First-principles data

Formula & Space group & Case & Method & Remark & Calculated energy band gap [eV] & lab value \\
\hline
cubic Al1 Cu2 Ta1 & Fm-3m & - & DFT (PBEsol) & - & 0.0 & - \\
tetragonal B1 Sb1 & P42/mnm & - & GW (G0W0@HSE06) & - & 1.1 & - \\
trigonal N4 Nb2 V1 Zr1 & P3m1 & on the lattice of ZrTaNb2N4 & hybrid DFT (HSE06) & - & 0.0 & - \\
tetragonal Cd2 P4 Si1 Sn1 & I-4 & +1.2% biaxial strain in the (110) plane & DFT (LDA) & - & 0.9 & - \\
tetragonal Mo1 V5 & P4/mmm & - & vdW-DF2 & - & 0.0 & - \\
TiIn & P21/m & - & DFT (PBEsol) & doubtful: it relaxed to a cell whose proportions differ from the given one's by over 8% & 0.0 & - \\
cubic Al2 Hf1 Ru1 & F-43m & - & QSGW & - & 0.3 & - \\
zinc-blende ZnS & F-43m & +1.6% biaxial strain in the (110) plane, other dimensions held & QSGW & - & 4.0 & unstrained ZnS (zinc blende, F-43m): band gap = 3.7 eV \\
orthorhombic As1 Mg1 Mn2 N1 & Cmcm & - & SOGGA & - & 0.0 & - \\
t-Se & - & +4.5% biaxial strain in the (0001) plane, other dimensions held & HSE06+D3(BJ) & - & 1.8 & unstrained Se (P3121): band gap = 1.8 eV (298 K) \\
orthorhombic Ca1 Mo1 O4 & Cmcm & on the lattice of SrMoO4 & DFT (PBEsol) & - & 3.9 & unstrained Ca1 Mo1 O4 (tetragonal scheelite, I41/a): band gap = 3.79 eV (powder, UV-vis diffuse reflectance) \\
trigonal Br6 Na2 Th1 & P-31m & - & HSE06+D3(BJ) & - & 5.4 & - \\
InGa2PAs2 & I-4m2 & - & hybrid DFT (HSE06) & - & 1.2 & - \\
monoclinic Bi1 S1 Sb1 Te2 & Cm & - & DFT (LDA) & - & 0.4 & - \\
hexagonal Ba2 O1 Sb2 Zn2 & P63/mmc & - & AM05+U & - & 0.6 & - \\
Rh5Ru & P4/mmm & - & HSE12s+SOC & - & 0.0 & - \\